DFT results

Q: What does HSE06@PBE give for the (11-20) surface of In3AlP4 (space group P3m1) (8.1 Å film)?
A: The E_vac − E_CBM is 3.45 eV.

Q: What does PW91 give for a sheet of Ge2SSe (space group No. 11) (3L)?
A: The E_vac − E_CBM is 3.62 eV.

Q: What does rev-vdW-DF2 give for a sheet of W2SeTe3 (space group No. 12) (2L)?
A: The E_vac − E_CBM is 3.75 eV.

Task: estimate the vdW-DF2 result for a sheet of Sn4Se5S3 (space group Cm) (2 layers) (remark: doubtful).
Answer: E_vac − E_CBM 5.59 eV

Q: What does LDA give for the (0001) surface of ilmenite-type MgSnO3 (space group R-3) (4.6 Å film)?
A: The E_vac − E_CBM is 2.63 eV.

Task: estimate the PBE result for the (110) surface of Ca4ZnO5 (space group No. 87) (film thickness 10.6 Å).
Answer: E_vac − E_CBM 1.40 eV

Task: estimate the PBEsol result for the (10-10) surface of alpha-quartz SiO2 (space group P3221) (11.4 Å film) (remark: doubtful: the cell's symmetry or starting geometry may have kept it from a lower structure).
Answer: E_vac − E_CBM 4.84 eV
Experimentally, SiO2 (amorphous) has an electron affinity of 0.9 eV (298 K).

Q: What does PBE+D3 give for the (11-20) surface of MgCdZn2O4 (space group No. 156) (film thickness 5.0 Å)?
A: The E_vac − E_CBM is 3.75 eV.

Task: estimate the PBEsol result for the (110) surface of Sb4Se3Te3 (space group No. 2) (film thickness 7.0 Å).
Answer: E_vac − E_CBM 4.25 eV

Task: estimate the PBEsol result for the (11-20) surface of Sn2GeSi (space group No. 156) (hydrogen-terminated film, 6.3 Å thick).
Answer: E_vac − E_CBM 3.40 eV

Task: estimate the r2SCAN+rVV10 result for a sheet of tungsten(IV) sulfide (space group No. 194) (1-layer slab).
Answer: E_vac − E_CBM 3.95 eV
In experiments on WS2 (R3m), the electron affinity is 3.62 eV (film, 1 layer, inverse photoemission with UPS).

Q: What does PBE give for a sheet of WMoSe2STe (remark: doubtful)?
A: The E_vac − E_CBM is 4.15 eV.

Q: What does PBEsol give for the (100) surface of Al3PAs2 (space group No. 119) (film thickness 9.9 Å)?
A: The E_vac − E_CBM is 4.71 eV.

Q: What does HSE06@PBE give for a (110) film of aluminium arsenide (~14 Å thick, outermost As replaced by Sb)?
A: The E_vac − E_CBM is 4.21 eV.

Task: estimate the BLYP result for the (110) surface of α-germanium (hydrogen-terminated film, 8.0 Å thick).
Answer: E_vac − E_CBM 3.36 eV

Task: estimate the SCAN result for a sheet of In4Ga2SeS5 (remark: doubtful).
Answer: E_vac − E_CBM 4.35 eV

Q: What does PBEsol give for the (100) surface of Ge2Si (space group C2/m) (17.8 Å film, hydrogen-capped)?
A: The E_vac − E_CBM is 3.59 eV.

Task: estimate the PBEsol result for the (001) surface of indium(II) selenide (space group No. 58) (film thickness 10.3 Å).
Answer: E_vac − E_CBM 4.82 eV
In experiments on InSe (layered, R3m), the electron affinity is 4.45 eV (few layers).

Q: What does SCAN give for a sheet of AlGa3Te4?
A: The E_vac − E_CBM is 3.90 eV.

Q: What does PBE give for the (0001) surface of beta-tritin tetranitride (film thickness 3.4 Å)?
A: The E_vac − E_CBM is 5.06 eV.

Task: estimate the HSE06 result for In substituting for Pt in a sheet of platinum(IV) selenide (14.3% In substitution).
Answer: E_vac − E_CBM 5.76 eV

Q: What does LDA give for the (110) surface of LiGaS2 (space group Pna21) (10.1 Å film)?
A: The E_vac − E_CBM is 3.65 eV.

Task: estimate the r2SCAN result for a sheet of α-MgCl2 (space group R-3m) (2 layers).
Answer: E_vac − E_CBM 1.79 eV

Q: What does PBEsol give for the (100) surface of In3P2Sb (space group No. 119) (film thickness 8.6 Å)?
A: The E_vac − E_CBM is 4.04 eV.